Calculations on a neutral In vacancy defect (VIn) in thallium indium disulfide-II (calculated in a cell of 28 atoms) with PBE yield a calculated largest eigenvalue gap in the neighborhood of the Fermi level of 0.712 eV and a calculated energy separation between the highest filled and lowest empty states of 0.000 eV. As measured, undoped TlInS2 (C2/c) has a band gap of 2.2 eV (indirect).
With r²SCANh, we obtain for rhombohedral LaAlO3 (R-3c) a calculated largest eigenvalue gap in the neighborhood of the Fermi level of 5.390 eV and a calculated energy separation between the highest filled and lowest empty states of 5.390 eV. As measured, LaAlO3 (R-3c) has a band gap of 5.6 eV (perovskite).
With HSE06@PBE, we obtain for tetragonal SiS2 (I-42d) a calculated largest eigenvalue gap in the neighborhood of the Fermi level of 4.008 eV and a calculated energy separation between the highest filled and lowest empty states of 4.008 eV.
With PBE, we obtain for Al2 As2 In1 P1 (Cm, No. 8) a calculated largest eigenvalue gap in the neighborhood of the Fermi level of 1.304 eV and a calculated energy separation between the highest filled and lowest empty states of 1.304 eV.
Calculations on a neutral Sc vacancy defect (VSc) in scandium indium aluminum nitride (ScInAlN<sub>3</sub>) (P3m1, No. 156) (calculated in a cell of 24 atoms) with B3LYP yield a calculated largest eigenvalue gap in the neighborhood of the Fermi level of 2.355 eV and a calculated energy separation between the highest filled and lowest empty states of 0.000 eV.
With HSE06, we obtain for a Fe atom occupying a Zn lattice site (FeZn) in wurtzite zinc selenide (P6<sub>3</sub>mc, No. 186) (12.5% Fe doping, +2% biaxial strain in the (0001) plane) (remark: doubtful) a calculated largest eigenvalue gap in the neighborhood of the Fermi level of 2.097 eV. Measurements on undoped ZnSe (wurtzite, P63mc) find a band gap of 2.79 eV (300 K, direct, light polarized normal to c, photoconductivity).
Calculations on wurtzite InN (P63mc) with mBJ yield a calculated largest eigenvalue gap in the neighborhood of the Fermi level of 0.862 eV and a calculated energy separation between the highest filled and lowest empty states of 0.862 eV. Experiment gives it a band gap of 0.7 eV (wurtzite, 298 K, approximate).
Calculations on ordered Mg<sub>0.25</sub>Cd<sub>0.5</sub>Zn<sub>0.25</sub>O (R3m, No. 160) with optB88-vdW yield a calculated largest eigenvalue gap in the neighborhood of the Fermi level of 0.331 eV and a calculated energy separation between the highest filled and lowest empty states of 0.331 eV.
With RPBE, we obtain for magnesium manganese selenide (Mg<sub>2</sub>MnSe<sub>3</sub>) (C2/m, No. 12) a calculated largest eigenvalue gap in the neighborhood of the Fermi level of 1.375 eV and a calculated energy separation between the highest filled and lowest empty states of 1.375 eV.
With PBEsol+D3(BJ), we obtain for a Br atom occupying a Se lattice site (BrSe) (next to 3 Sn) in tin zinc selenide (SnZnSe<sub>2</sub>) (R3m, No. 160) (substituted fraction x = 1/14) (remark: doubtful: the moment doesn't fit the electron count, so bands are partly filled on this k-mesh) a calculated largest eigenvalue gap in the neighborhood of the Fermi level of 0.295 eV and a calculated energy separation between the highest filled and lowest empty states of 0.000 eV.
With HSE06, we obtain for a N atom occupying an O lattice site (NO) (next to 3 In and 1 Zn) in IGZO (R3m, No. 160) (substituted fraction x = 1/16) a calculated largest eigenvalue gap in the neighborhood of the Fermi level of 1.500 eV, a calculated energy separation between the highest filled and lowest empty states of 0.000 eV, a total spin moment m<sub>s</sub> of the cell of 1 Bohr magnetons and a largest on-site spin moment of 0.567 Bohr magnetons. As measured, undoped InGaZnO4 (R-3m) has a band gap of 3.5 eV (single crystal).
Calculations on ordered AlP<sub>0.5</sub>As<sub>0.5</sub> (R3m, No. 160) with PBEsol+D3(BJ) yield a calculated largest eigenvalue gap in the neighborhood of the Fermi level of 1.207 eV and a calculated energy separation between the highest filled and lowest empty states of 1.207 eV.
Calculations on a neutral Cu vacancy defect (VCu) (site 1 of 2) in enargite-type copper thiophosphate (calculated in a cell of 32 atoms) with TPSS yield a calculated largest eigenvalue gap in the neighborhood of the Fermi level of 1.302 eV and a calculated energy separation between the highest filled and lowest empty states of 0.000 eV.
With PBE0, we obtain for Rb3Cr2Cl9 (P63/mmc) a calculated largest eigenvalue gap in the neighborhood of the Fermi level of 4.412 eV, a calculated energy separation between the highest filled and lowest empty states of 4.412 eV and a largest on-site spin moment of 2.732 Bohr magnetons.
With PBE+D3(BJ), we obtain for a neutral S vacancy defect (VS) in ordered GaSe<sub>0.5</sub>S<sub>0.5</sub> (P-6m2, No. 187) (calculated in a cell of 32 atoms) a calculated largest eigenvalue gap in the neighborhood of the Fermi level of 0.347 eV and a calculated energy separation between the highest filled and lowest empty states of 0.347 eV.
Calculations on a neutral Ga vacancy defect (VGa) in ordered In<sub>0.5</sub>Ga<sub>0.5</sub>AlO<sub>3</sub> (R3, No. 146) (calculated in a cell of 40 atoms) with AM05 yield a calculated largest eigenvalue gap in the neighborhood of the Fermi level of 2.878 eV and a calculated energy separation between the highest filled and lowest empty states of 0.000 eV.
Calculations on a N atom occupying an O lattice site (NO) (site 3 of 3) in Ge1 O6 Si2 (C2, No. 5) (dopant: N, 16.7%) with HSE06@PBE (remark: doubtful) yield a calculated largest eigenvalue gap in the neighborhood of the Fermi level of 2.655 eV.
With r²SCAN+rVV10, we obtain for a neutral Zr vacancy defect (VZr) in O8 Si1 Zr3 (P-43m, No. 215) (calculated in a cell of 48 atoms) a calculated largest eigenvalue gap in the neighborhood of the Fermi level of 3.046 eV and a calculated energy separation between the highest filled and lowest empty states of 0.942 eV.
Calculations on O substituting for N (site 3 of 4) in Si2GeN4 (P21/m) (1 in 16) with PBE+D3(BJ) yield a calculated largest eigenvalue gap in the neighborhood of the Fermi level of 1.916 eV and a calculated energy separation between the highest filled and lowest empty states of 0.000 eV.
With HSE06@PBE, we obtain for a neutral Ta vacancy in B-Ta2O5 (C2/c) (28-atom cell) a calculated largest eigenvalue gap in the neighborhood of the Fermi level of 2.996 eV, a calculated energy separation between the highest filled and lowest empty states of 2.996 eV, a total spin moment m<sub>s</sub> of the cell of 1 Bohr magnetons and a largest on-site spin moment of 0.277 Bohr magnetons. As measured, undoped Ta2O5 (phase not stated) has a band gap of 4.1 eV (approximate value).
With PBE, we obtain for a neutral Se vacancy defect (VSe) in La2 S1 Se2 (P-6m2, No. 187) (calculated in a cell of 35 atoms) a calculated largest eigenvalue gap in the neighborhood of the Fermi level of 1.316 eV and a calculated energy separation between the highest filled and lowest empty states of 0.000 eV.
With PBE, we obtain for an In atom occupying a Sc lattice site (InSc) in thortveitite (scandium disilicate) (C2/m, No. 12) (substituted fraction x = 1/6) a calculated largest eigenvalue gap in the neighborhood of the Fermi level of 4.116 eV and a calculated energy separation between the highest filled and lowest empty states of 4.116 eV.
Calculations on SnSe2O6 (Pa-3) with r2SCAN yield a calculated largest eigenvalue gap in the neighborhood of the Fermi level of 3.671 eV and a calculated energy separation between the highest filled and lowest empty states of 3.671 eV.
Calculations on a neutral H interstitial in MgLiN (Imm2) (under -2.4% of biaxial strain in the (110) plane, 24-atom cell) with HSEsol (remark: doubtful: the moment doesn't fit the electron count, so bands are partly filled on this k-mesh) yield a calculated largest eigenvalue gap in the neighborhood of the Fermi level of 1.441 eV, a calculated energy separation between the highest filled and lowest empty states of 0.000 eV, a total spin moment m<sub>s</sub> of the cell of 0.750 Bohr magnetons and a largest on-site spin moment of 0.166 Bohr magnetons. Experimentally, undoped MgLiN (alloy, Fm-3m) has a band gap of 3.3 eV.